Simulation summary

HSE predicts that NiPtBi2 (P-3m1) has a volume of 20.9 Å3/atom. HSE gives MoN (molybdenum mononitride) (P6_3/mmc) a volume of 9.8 Å3/atom. When MoN (P63mc) is measured, the volume is 10.01 Å³/atom (diffraction). r²SCAN gives MgCdSeS (Pmm2) (-0.75% biaxial strain parallel to (001)) a volume of 20.3 Å3/atom. HSE gives AgAuAl2 (P4mm) a volume of 16.7 Å3/atom. r2SCAN+D3(BJ) gives TaPt (P4/nmm) (+1.5% biaxial strain in the (100) plane) a volume of 16.7 Å3/atom. r2SCAN+D3(BJ) predicts that chalcopyrite copper gallium selenide has a volume of 21.5 Å3/atom. Experimentally, it has a volume of 21.76 Å³/atom (293 K, diffraction). HSE predicts that Ra2ZnSeO6 (Fm-3m) has a volume of 13.3 Å3/atom. GGA-PBEsol predicts that KAlSi (P6_3/mmc) has a volume of 27.6 Å3/atom. r²SCAN predicts that Zr3Pb (P6_3/mmc) has a volume of 22.9 Å3/atom. PBEsol+U predicts that Co4P4SeS3 (R3) has a volume of 13.2 Å3/atom. HSEsol predicts that Sc4PdAu3Ag4 (Imm2) has a volume of 17.7 Å3/atom. EAM (force field) predicts that TiMoCu (P4/nmm) has a volume of 15.2 Å3/atom. GGA-PBEsol predicts that Ag4Au2TaNbSe8 (P-4m2) has a volume of 27.9 Å3/atom. OFR2 predicts that Sr2SeS (P4/mmm) has a volume of 28.3 Å3/atom. GGA-PBEsol predicts that RbCrSe2 (I-4m2) has a volume of 27.0 Å3/atom. rVV10 gives CaAgSeCl (R-3m) a volume of 24.8 Å3/atom. SevenNet-l3i5 (machine-learned potential) gives Ba3MoO6 (C2/m) (-0.75% biaxial strain parallel to (001)) a volume of 17.6 Å3/atom. rVV10 gives C6H4ClNO2 (P1) a volume of 10.9 Å3/atom. Experimentally, it has a volume of 11.08 Å³/atom (90 K, diffraction). rigid-ion Morse (force field) gives MnNiO2 (Cmmm) (at a pressure of 4 GPa) a volume of 9.8 Å3/atom. HSE12s predicts that Ti2PdAu (Fm-3m) has a volume of 16.4 Å3/atom. GGA-PBEsol gives Ti2FeH2 (I4/mmm) a volume of 9.2 Å3/atom. mBEEF predicts that Mg3Zn2Te5 (I-4m2) (uniaxially strained by +2.25% along [001]) has a volume of 32.0 Å3/atom. AM05 predicts that Mg4ZnS5 (R3m) has a volume of 22.0 Å3/atom. GGA-PBEsol gives Nb4Rh4Sn3Sb (P-43m) (-0.5% biaxial strain parallel to (111)) a volume of 19.1 Å3/atom. TM predicts that Ta2Pb (I4/mmm) (-3.6% biaxial strain in the (110) plane) has a volume of 18.6 Å3/atom. PET-MAD-S 1.6 (machine-learned potential) predicts that KScSeTe (R3m) has a volume of 29.2 Å3/atom. HSE predicts that CoGaGe (F-43m) has a volume of 14.4 Å3/atom. r²SCAN gives Ta2Al (P63/mmc) a volume of 17.0 Å3/atom. PET-OMat-S (machine-learned potential) predicts that CoAl4 (I4/mmm) has a volume of 14.5 Å3/atom. GGA-PBEsol gives GdSnS (P4/nmm) a volume of 27.1 Å3/atom. GGA-PBEsol predicts that In7NP6 (R3m) has a volume of 23.9 Å3/atom. rev-vdW-DF2 gives Ir2ZnSi (P4/mmm) a volume of 13.6 Å3/atom.